When CsTlHgS2 (P2/c) is calculated with N12, the volume is 38.7 Å³ per atom.
We ran DFT (r2SCAN) on Ta₂VMnCo₂ (C2/m) (remark: doubtful) and found that its volume is 13.4 Å³ per atom.
When BiTaO4 (Cm) is calculated with DFT-PBEsol, the volume is 15.1 Å³ per atom. Experiment gives BiTaO4 (Pnna) a volume of 13.72 Å³/atom (diffraction).
When Os₄Si₃Ge (R3) is calculated with PET-OMAD-S (machine-learned potential), the volume is 13.6 Å³ per atom.
We ran rVV10 on MgV₂F₆ (C2/m) (remark: not the ground state) and found that its volume is 12.5 Å³ per atom.
When NbCo (P2/m) is calculated with DFT (LDA), the volume is 13.4 Å³ per atom.
We ran DFT (r2SCAN) on Zr2GeSi2 (C2/c) and found that its volume is 17.3 Å³ per atom.
When NdFeSi₃ (I4mm) is calculated with PBEsol+U, the volume is 16.2 Å³ per atom.
We ran rVV10 on W2VS5Te (Cm) and found that its volume is 20.0 Å³ per atom.
When Sc₉Hf₂Zr (Immm) (-1.5% uniaxial strain along [010]) is calculated with HSEsol, the volume is 23.4 Å³ per atom.
We ran DFT (r2SCAN) on Ba3V2O8 (R-3m) (-0.75% uniaxial strain along [1-100]) and found that its volume is 15.8 Å³ per atom. In experiments on unstrained Ba3V2O8 (R-3m), the volume is 15.70 Å³/atom (diffraction).
We ran DFT-PBEsol on Mg8Cu2AlZn (P422) and found that its volume is 18.8 Å³ per atom.
When half-Heusler ZrRuTe (+0.8% uniaxial strain along [111]) is calculated with WC, the volume is 20.8 Å³ per atom.
We ran PET-MAD-S 1.6 (machine-learned potential) on LiBaSb (P6̄m2) and found that its volume is 32.2 Å³ per atom. As measured, LiBaSb (P63/mmc) has a volume of 31.22 Å³/atom (293 K, diffraction).
When Au₂In₂Sb (P3̄m1) is calculated with DFT-PBEsol, the volume is 23.5 Å³ per atom.
When CaAuZn₂Sn (Fmm2) is calculated with HISS+SOC, the volume is 21.5 Å³ per atom.